DFT results

[PET-OMAD-S (machine-learned potential)] Ta2Se3S (P3m1), neutral sulfur vacancy (V_{S}), relative to the pure elements, supercell of 24 atoms (remark: doubtful: it includes the strain energy of another functional's geometry): E_f = 3.4 eV
[DFT-r2SCAN] NbS2, sheet (remark: doubtful): electronic DOS in a window of about ±0.4 eV centered on the Fermi energy = 0.666 states/eV per atom
[PBE0] Al2GaLuO6 (R3): calculated maximum bandgap in the neighbourhood of the Fermi energy = 6.912 eV, calculated E_LUMO − E_HOMO = 6.912 eV
[mBJ] Al5GaN6 (P31m): calculated maximum bandgap in the neighbourhood of the Fermi energy = 4.972 eV, calculated E_LUMO − E_HOMO = 4.972 eV
[DFT-r2SCAN] C4Si (R-3m), neutral carbon-on-silicon antisite (C_{Si}), supercell of 70 atoms: mean radial displacement of the defect's first coordination shell (positive outward) = -0.185 Å, largest displacement of a host atom = 0.193 Å
[DFT-r2SCAN] V3Nb2TaN6 (P-6m2), carbon substitutional on nitrogen (C_{N}) (next to 3 Nb and 3 Ta), C doping level: 16.7%: electronic DOS in a window of about ±0.4 eV centered on the Fermi energy = 0.298 states/eV per atom
[DFT-PBEsol] normal spinel ZnLi2Cl4: average volume per atom = 19 Å³ per atom; vs measured: volume = 19.77 Å³/atom (diffraction)
[PBE+D3(BJ)] tetradymite-type Sb2SeTe2 (R-3m), iodine substitutional on tellurium (I_{Te}), 1 out of 14: cell parameter a = 4.230 Å, length of lattice vector c = 28.99 Å, doped-site bond distance d_avg, averaged over the 3 nearest neighbours = 3.181 Å, change in cell volume per atom = 1.071 %
[DFT-PBEsol] periclase (MgO), (110) surface, 13.4-Å-thick slab: conduction band minimum below the vacuum level = 2.5 eV; vs measured: MgO (rocksalt, Fm-3m): electron affinity = 0.85 eV (300 K)
[DFT-HSE06] Bi2TeSe2 (C2/m), two-dimensional crystal, 1-layer: calculated energy gap = 1.4 eV; vs measured: bulk Bi2TeSe2 (alloy, R-3m): band gap = 0.25 eV (ARPES at 10-80 K)
[DFT-PBEsol] TaTe4 (P4/mcc): average volume per atom = 29 Å³ per atom; vs measured: TaTe4 (P4cc): volume = 28.89 Å³/atom (diffraction)
[DFT-PBE] InAl5As5P (Cm): density = 3.793 g/cm³, mean nearest-neighbour distance = 2.454 Å, cell parameter a = 7.052 Å, unit-cell parameter b = 12.21 Å, length of lattice vector c = 7.063 Å, lattice parameter β (conventional cell) = 109.4 °